When a titanium substitutional on manganese (TiMn) in orthorhombic magnesium manganite (#70) (substitution level 1/8) is calculated with hybrid DFT (HSE06) (remark: doubtful), the calculated widest DOS gap near the Fermi level E_F is 1.871 eV.

We ran DFT-PBEsol on an indium substitutional on silicon (InSi) in tetragonal Zn2SnSiAs4 (#82) (substitution level 1/4) and found that its calculated widest DOS gap near the Fermi level E_F is 0.270 eV and its calculated HOMO-LUMO energy gap ΔE_HL is 0.000 eV.

When a selenium substitutional on oxygen (SeO) (next to 1 Ge) in hexagonal Bi2Ge3O9 (#176) (substitution level 1/18) is calculated with hybrid DFT (HSE06), the calculated widest DOS gap near the Fermi level E_F is 4.056 eV and the calculated HOMO-LUMO energy gap ΔE_HL is 4.056 eV.

We ran DFT-PBEsol on a niobium substitutional on strontium (NbSr) in cubic perovskite strontium metasilicate (substitution level 1/7) (remark: doubtful: the moment doesn't fit the electron count, so bands are partly filled on this k-mesh) and found that its calculated widest DOS gap near the Fermi level E_F is 2.708 eV and its calculated HOMO-LUMO energy gap ΔE_HL is 0.000 eV.

When Gd substituting for La in LaO2 (Immm) (1 in 10) is calculated with DFT-PBEsol, the calculated widest DOS gap near the Fermi level E_F is 2.756 eV and the calculated HOMO-LUMO energy gap ΔE_HL is 2.756 eV.

When monoclinic CsLi2H3O3 (#11) is calculated with DFT (r2SCAN), the calculated widest DOS gap near the Fermi level E_F is 5.130 eV and the calculated HOMO-LUMO energy gap ΔE_HL is 5.130 eV.

When a neutral Li interstitial in Ba3Ti2MnO9 (P-3m1) (45-atom cell) is calculated with r2SCAN+rVV10, the calculated widest DOS gap near the Fermi level E_F is 1.226 eV and the calculated HOMO-LUMO energy gap ΔE_HL is 0.821 eV.

When Pb substituting for In (site 5 of 5) in In5Ga2P4As3 (Cm) (1 in 10) is calculated with hybrid DFT (HSE06), the calculated widest DOS gap near the Fermi level E_F is 0.516 eV and the calculated HOMO-LUMO energy gap ΔE_HL is 0.000 eV.

When neutral aluminum on the phosphorus site (AlP) (site 1 of 3) in monoclinic Ga6Al2P3As5 (#6) (32 atoms per supercell) is calculated with hybrid DFT (HSE06), the calculated widest DOS gap near the Fermi level E_F is 0.788 eV and the calculated HOMO-LUMO energy gap ΔE_HL is 0.000 eV.

We ran B3LYP on a neutral I vacancy in Ca4N2ClI (R-3m) (32-atom cell) (remark: doubtful: the run may have ended in a false, metastable or unconverged electronic or spin state) and found that its calculated widest DOS gap near the Fermi level E_F is 1.799 eV, its calculated HOMO-LUMO energy gap ΔE_HL is 0.000 eV and its total spin moment per cell is 0.500 Bohr magnetons.

We ran DD-RSH-CAM on orthorhombic Na2ZnSn2S6 (#43) and found that its calculated widest DOS gap near the Fermi level E_F is 3.723 eV and its calculated HOMO-LUMO energy gap ΔE_HL is 3.723 eV. In experiments on it, the band gap is 2.71 eV (orthorhombic).

When Co substituting for Si in Mg2SiO4 (P-3m1) (1 in 6) is calculated with DFT-PBEsol, the calculated widest DOS gap near the Fermi level E_F is 2.224 eV and the calculated HOMO-LUMO energy gap ΔE_HL is 0.834 eV. Experiment gives undoped Mg2SiO4 (forsterite, Pnma) a band gap of 8.7 eV (300 K, normal-incidence specular reflectance).

We ran HISS on monoclinic Al6N2P3As (#8) and found that its calculated widest DOS gap near the Fermi level E_F is 1.821 eV and its calculated HOMO-LUMO energy gap ΔE_HL is 1.821 eV.

When monoclinic CsRb3Cu2As2 (#6) is calculated with hybrid DFT (HSE06), the calculated widest DOS gap near the Fermi level E_F is 1.528 eV and the calculated HOMO-LUMO energy gap ΔE_HL is 1.528 eV.

When orthorhombic In2Al3As3Sb2 (#44) is calculated with hybrid DFT (HSE06), the calculated widest DOS gap near the Fermi level E_F is 1.017 eV and the calculated HOMO-LUMO energy gap ΔE_HL is 1.017 eV.

When stillwellite-type LaBSiO5 (#144) is calculated with HISS, the calculated widest DOS gap near the Fermi level E_F is 8.129 eV and the calculated HOMO-LUMO energy gap ΔE_HL is 8.129 eV.

When cubic perovskite MgTlF3 is calculated with hybrid DFT (HSE06), the calculated widest DOS gap near the Fermi level E_F is 5.257 eV and the calculated HOMO-LUMO energy gap ΔE_HL is 5.257 eV.

When tetragonal silver tetrabromomercurate (#121) is calculated with r2SCAN+D4, the calculated widest DOS gap near the Fermi level E_F is 1.663 eV and the calculated HOMO-LUMO energy gap ΔE_HL is 1.663 eV.

When an ultrathin sheet of PbGe2Br6 is calculated with DFT (LDA), the calculated widest DOS gap near the Fermi level E_F is 2.183 eV and the calculated HOMO-LUMO energy gap ΔE_HL is 2.183 eV.

When a germanium substitutional on bismuth (GeBi) in monoclinic PbBiO2Cl (#11) (substitution level 1/8) is calculated with hybrid DFT (HSE06), the calculated widest DOS gap near the Fermi level E_F is 2.034 eV, the calculated HOMO-LUMO energy gap ΔE_HL is 2.034 eV, the total spin moment per cell is 1 Bohr magnetons and the maximum atom-resolved spin moment is 0.187 Bohr magnetons. As measured, undoped PbBiO2Cl (alloy, I4/mmm) has a band gap of 2.55 eV (optical absorption edge).

We ran hybrid DFT (HSE06) on tetragonal RbNbAsO5Cl (#129) and found that its calculated widest DOS gap near the Fermi level E_F is 4.809 eV and its calculated HOMO-LUMO energy gap ΔE_HL is 4.809 eV.

When a neutral S vacancy (next to 3 Cd and 1 Mg) in Mg2Cd2S3Te (R3m) (32-atom cell) is calculated with DFT (LDA), the calculated widest DOS gap near the Fermi level E_F is 0.398 eV and the calculated HOMO-LUMO energy gap ΔE_HL is 0.398 eV.

When a germanium substitutional on indium (GeIn) (site 1 of 2) in rhombohedral ZnIn2MnO6 (#146) (substitution level 1/8) is calculated with hybrid DFT (HSE06), the calculated widest DOS gap near the Fermi level E_F is 2.527 eV, the calculated HOMO-LUMO energy gap ΔE_HL is 0.000 eV, the total spin moment per cell is 13 Bohr magnetons and the maximum atom-resolved spin moment is 3.299 Bohr magnetons.

We ran HSE12s on a carbon substitutional on oxygen (CO) (5-fold site) in YAP (yttrium orthoaluminate) (substitution level 1/24) and found that its calculated widest DOS gap near the Fermi level E_F is 2.830 eV, its calculated HOMO-LUMO energy gap ΔE_HL is 2.682 eV, its total spin moment per cell is 2 Bohr magnetons and its maximum atom-resolved spin moment is 1.072 Bohr magnetons.

We ran DFT (LDA) on monoclinic Sc2Ga2GeO8 (#12) and found that its calculated widest DOS gap near the Fermi level E_F is 3.010 eV and its calculated HOMO-LUMO energy gap ΔE_HL is 3.010 eV.

When orthorhombic SnGa2O4 (#40) is calculated with hybrid DFT (HSE06), the calculated widest DOS gap near the Fermi level E_F is 4.169 eV and the calculated HOMO-LUMO energy gap ΔE_HL is 4.169 eV.

When a neutral sulfur vacancy defect (VS) in orthorhombic BeZn3S2Se2 (#35) (32 atoms per supercell) is calculated with r2SCAN+D4, the calculated widest DOS gap near the Fermi level E_F is 2.554 eV and the calculated HOMO-LUMO energy gap ΔE_HL is 2.554 eV.

We ran hybrid DFT (HSE06) on an iron substitutional on manganese (FeMn) (site 2 of 2) in triclinic Rb2Mn3O4 (#2) (substitution level 1/12) (remark: not the ground state) and found that its calculated widest DOS gap near the Fermi level E_F is 1.397 eV, its calculated HOMO-LUMO energy gap ΔE_HL is 1.397 eV, its total spin moment per cell is 59 Bohr magnetons and its maximum atom-resolved spin moment is 4.263 Bohr magnetons.

We ran hybrid DFT (HSE06) on Te substituting for Cl (site 2 of 3) in TcCl3 (R-3m) (1 in 18) (remark: doubtful: the cells may be in different spin or electronic states, so their differences needn't come from the stated change) and found that its calculated widest DOS gap near the Fermi level E_F is 1.145 eV and its calculated HOMO-LUMO energy gap ΔE_HL is 1.145 eV.

We ran HSEsol on an antimony substitutional on selenium (SbSe) (site 2 of 2) in monoclinic Zn8S3Se2Te3 (#6) (substitution level 1/4) (remark: doubtful) and found that its calculated widest DOS gap near the Fermi level E_F is 0.759 eV, its total spin moment per cell is 0.000 Bohr magnetons and its maximum atom-resolved spin moment is 0.000 Bohr magnetons.

We ran rVV10 on a chlorine substitutional on selenium (ClSe) (site 1 of 3) in triclinic selenium monosulfide (#1) (substitution level 1/12) and found that its calculated widest DOS gap near the Fermi level E_F is 0.451 eV and its calculated HOMO-LUMO energy gap ΔE_HL is 0.365 eV.

We ran DFT-PBEsol on an ultrathin sheet of tellurium trioxide and found that its calculated widest DOS gap near the Fermi level E_F is 2.672 eV and its calculated HOMO-LUMO energy gap ΔE_HL is 2.672 eV.